DFT results

According to PBE, a neutral antimony-site vacancy (8-fold site) in CdZrSb2 [P3m1, No. 156] (36-atom cell, chemical potentials of the pure elements) has a formation energy of 1.1 eV.
According to PET-OMat-S (machine-learned potential), the WMn2Sn (110) surface [Fm-3m, No. 225] (film thickness 4.3 Å) has a surface energy of 1.5 J/m².
In the lab, KTa0.5Nb0.5O3 (alloy) shows a band gap of 3.6 eV. At the r2SCAN level, K2TaNbO6 [Imm2, No. 44] shows a computed band gap of 2.5 eV.
At the PBEsol level, a neutral zinc-on-magnesium antisite defect in MgZnSi2O6 [R3, No. 146] (40-site supercell) shows a mean outward shift of the defect site's first shell of neighbours of 0.016 Å and a largest shift of a host atom of 0.024 Å.
At the PBEsol level, MgCdIn3AlO8 [R3m, No. 160] shows a volume of 13 Å³ per atom.
Experiment gives undoped BN (P-6m2) an optical gap of 6.04 eV (deep-UV cryogenic micro-photoluminescence of the exciton). According to B3LYP, a neutral nitrogen-site vacancy (site 1 of 2) in BN [P-6m2, No. 187] (36-site supercell) has a computed widest gap near the Fermi level of 2.998 eV, a computed gap between filled and empty levels of 1.085 eV, a net spin moment of the cell of 0.998 μB and a largest spin moment on one atom of 0.100 μB.
According to HSE06@PBE, the α-CdSO4 (100) surface (film thickness 9.8 Å) has a computed smallest direct gap of 5.207 eV.
At the r2SCAN level, Ga2PN [P-4m2, No. 115] (remark: doubtful: it includes the strain energy of another functional's geometry) shows an energy of mixing from GaP and GaN in the F-43m structure of 247.2 meV/atom.
At the PBEsol level, a neutral oxygen-site vacancy (2-fold site) in Li2CrO4 [Cmcm, No. 63] (28-site supercell) shows a net spin moment of the cell of 2 μB and a largest spin moment on one atom of 0.941 μB.
At the PBEsol+D3(BJ) level, Al3InGa2P3As3 [Cm, No. 8] shows an electron effective mass of 0.11 electron masses.
As measured, Mg3Ru2 (P4132) has a volume of 16.63 Å³/atom (diffraction). According to PET-MAD-S 1.6 (machine-learned potential), Mg3Ru2 [P4132, No. 213] has a volume of 16 Å³ per atom.
At the PBEsol level, the (0001) surface of Rh2O3 [R-3c] (9.2 Å film) shows a surface energy of 1.5 J/m².
At the r2SCAN+D3(BJ) level, a sheet of HfTiSe2Te2 [Pm] (2 layers) shows a density of states within about 0.2 eV of the Fermi level of 0.280 states/eV per atom.
Experimentally, In0.5Al0.5P (zincblende random alloy, F-43m) has a smallest direct gap of 2.6 eV (film, low-temperature optical absorption). According to PBE, neutral lithium at an interstitial site in CuPt-ordered In0.5Al0.5P [R3m, No. 160] (28-site supercell) has a computed widest gap near the Fermi level of 1.388 eV and a computed gap between filled and empty levels of 0.000 eV.
According to PBEsol, the (001) surface of rock-salt YAs [Fm-3m] (5.8 Å film) (remark: doubtful) has a density of states within about 0.2 eV of the Fermi level of 0.049 states/eV per atom.
According to LDA, CsCl-type TiRu has a density of states within about 0.4 eV of the Fermi level of 0.309 states/eV per atom.